monoclinic ordered Cs0.5K0.5InO (Cm) by HSE06 => lattice parameter a 13.92 angstrom, b 3.571 angstrom, cell length c 6.549 angstrom, mass density 4.578 g/cc, ⟨d_NN⟩ 2.434 angstrom, β (conventional cell) 104.9 degrees
cubic ScAgZnAl (F-43m) by r²SCAN => mean density of states in a window of roughly ±0.2 eV centred on E_F 0.285 states/eV per atom, average Fermi velocity 8.417 10⁵ m/s, intraband plasma frequency ω_p (isotropic average) 5.657 eV, mean ρ_0 × λ over crystal directions 12.98 10⁻¹⁶ Ω m²
chalcopyrite MgSiN2, +2% (001) biaxial strain by DD-RSH-CAM => calculated band-gap energy 5.79 eV; vs measured: unstrained MgSiN2 (Pna21): band gap = 5.6 eV (X-ray emission and absorption)
hexagonal Zr6PtSi2 (P-62m) by rev-vdW-DF2 => calculated band-gap energy 0.00 eV
tetragonal BaAu3Si (I4mm) by HSE06 (remark: doubtful: it includes the strain energy of another functional's geometry) => E_form -0.52 eV atom⁻¹
tetragonal ordered Rb0.5K0.5CdCl2Br (I4/mmm) by GGA-PBEsol => E_form -1.42 eV atom⁻¹
tetragonal Sr4Ir4TlCdSi2 (I4mm) by PET-OMat-S (machine-learned potential) => C44 22.00 GPa, Poisson's ratio ν_H in the Hill approximation 0.227, v_L (polycrystal) 3.254 km/s, polycrystalline shear wave velocity 1.933 km/s, θ_D from the mean sound velocity 218.8 K
tetragonal AgMn2GaTe4 (I-42m), with the lattice vectors of AgZn2GaTe4 by r²SCAN (remark: without LO-TO splitting) => highest optical phonon frequency at Γ 213 cm-1
IrPTe (P213), on the lattice of IrAsTe by r²SCAN => calculated band-gap energy 1.30 eV
triclinic Bi4O7 (P-1), -3% (100) biaxial strain by GGA-PBEsol (remark: doubtful) => ⟨ε_∞⟩ 7.333, polarization-averaged long-wavelength refractive index 2.708
orthorhombic NiAu2CuSn2 (Immm), external pressure of 16 GPa by rev-vdW-DF2 => atomic volume 16.0 A^3/atom
tetragonal HgSn4SeTe4 (I4mm) by GGA-PBEsol (remark: doubtful: the cells may differ in a second way, such as a distortion that only some of them made, so their differences needn't come from the stated change) => lowest optical phonon frequency at Γ (imaginary shown as negative) -32.34 cm-1
La4CdNiO4 (Cmmm) by PET-OMat-S (machine-learned potential) => θ_D from the mean sound velocity 224.8 K
rhombohedral graphite (C), +1.12% shear, axes [1-100] and [11-20] by rVV10 => lowest optical phonon frequency at Γ (imaginary shown as negative) 860.1 cm-1
monoclinic ordered AgAlS0.5Te0.5Se (C2), -0.5% (001) biaxial strain by r²SCAN => lattice parameter a 12.34 angstrom, b 5.977 angstrom, cell length c 6.092 angstrom, mass density 4.874 g/cc, ⟨d_NN⟩ 2.413 angstrom, shortest bond length from Ag to its first coordination sphere 2.545 angstrom
zincite (ZnO), +1.5% shear, axes [1-100] and [11-20] by HSE06 (remark: without LO-TO splitting) => highest optical phonon frequency at Γ 549 cm-1; vs measured: unstrained ZnO (P63mc): highest zone-centre phonon = 551.7 cm⁻¹ (single crystal, 10 K, inelastic neutron scattering)
monoclinic ordered In0.5Ga0.5P0.25Sb0.25As0.5 (Pm) by r²SCAN => atomic volume 26.3 A^3/atom
tetragonal ZnSiN2 (I-42d) by GW (G0W0@r2SCAN) => calculated lowest direct bandgap 4.967 eV
GaTaO4 (Cmmm), +3% uniaxial strain along [010], other dimensions held by LDA => calculated lowest direct bandgap 2.047 eV
MgCd2Hg2S5 (Imm2) by r²SCAN => E_form -0.75 eV atom⁻¹
tetragonal Sr3PbSe4 (P4/mmm), -1% (001) biaxial strain by GGA-PBEsol (remark: doubtful) => ⟨ε_∞⟩ 8.304, polarization-averaged long-wavelength refractive index 2.882
orthorhombic ordered Sr3Mg1.5Zn0.5Cu (Cmmm) by GGA-PBEsol => atomic volume 30.3 A^3/atom
trigonal AlB2N3 (P3m1), external pressure of 1.5 GPa by HSE06+BSE => n(589 nm) with excitonic effects 2.204
cubic BSe (Fm-3m) by rev-vdW-DF2 => atomic volume 13.0 A^3/atom
Ge4SeS3 (Pm) by r2SCAN+rVV10 => atomic volume 21.7 A^3/atom
cubic YMg3Pt4Sb4 (P-43m) by r²SCAN => θ_D from the mean sound velocity 252.5 K
monoclinic ordered Mg0.25Zn0.75Se0.25Te0.5S0.25 (Pm) by LDA => E_form -0.63 eV atom⁻¹
MoRu3 (I4/mmm) by LDA => mean density of states in a window of roughly ±0.2 eV centred on E_F 0.911 states/eV per atom, average Fermi velocity 4.955 10⁵ m/s
hexagonal ordered Ba0.5Sr0.5Mg2Ag3 (P6/mmm) by PET-OMat-S (machine-learned potential) => atomic volume 24.0 A^3/atom
tetragonal LaCdO2Br (I4mm) by r²SCAN => ⟨ε_∞⟩ 4.070, polarization-averaged long-wavelength refractive index 2.017
rhombohedral Cs3WO3F3 (R3) by Hartree-Fock => calculated lowest direct bandgap 14.06 eV
tetragonal YCoAl5 (P4/mmm) by MACE-MPA-0 (machine-learned potential) => bulk elastic modulus 105 GPa